CdSnTeO$_6$ (#149) was studied in HSE06, on the structure from r2SCAN, where its optical dielectric constant ε$_∞$ calculated with HSE06 equals 3.65.

Cs2MgSiO4 (I-4) was studied in HSE06, on the structure from r2SCAN, where its optical dielectric constant ε$_∞$ calculated with HSE06 equals 2.88.

Within HSE06, on the structure from r2SCAN, LiSb(CO$_3$)$_2$ (#148) is found to have an optical dielectric constant ε$_∞$ calculated with HSE06 of 3.74.

Within HSE06, on the structure from r2SCAN, CsCuC$_4$O$_4$ (#8) is found to have an optical dielectric constant ε$_∞$ calculated with HSE06 of 2.71.

Within HSE06, on the structure from r2SCAN, KLuMg(CN$_2$)F$_4$ (#62) is found to have an optical dielectric constant ε$_∞$ calculated with HSE06 of 2.40.

Bi8GaB23S48 (P1) was studied in HSE06, on the structure from r2SCAN+rVV10, where its optical dielectric constant ε$_∞$ calculated with HSE06 equals 5.17.

Na$_3$Sc(BO$_3$)$_2$ (#147) was studied in HSE06, on the structure from r2SCAN, where its optical dielectric constant ε$_∞$ calculated with HSE06 equals 2.64.

Within HSE06, on the structure from r2SCAN, KPt7(CN)15 (C2) is found to have an optical dielectric constant ε$_∞$ calculated with HSE06 of 3.21.

K2Cd(TeO3)2 (R-3m) was studied in HSE06, on the structure from r2SCANh, where its optical dielectric constant ε$_∞$ calculated with HSE06 equals 3.10.

Within HSE06, on the structure from r2SCAN, LiMgF$_3$ (#33) is found to have an optical dielectric constant ε$_∞$ calculated with HSE06 of 1.94.

Within HSE06, on the structure from r2SCAN+rVV10, K$_2$BeF$_4$ (potassium fluoroberyllate) (#62) is found to have an optical dielectric constant ε$_∞$ calculated with HSE06 of 1.91.

Experiment gives TeO2 (P41212) an electronic permittivity of 5.38 (alpha, tetragonal paratellurite, single crystal, along c, 300 K, FT-IR reflectance). Within HSE06, on the structure from r2SCAN, alpha-tellurium(IV) oxide (#92) is found to have an optical dielectric constant ε$_∞$ calculated with HSE06 of 4.72.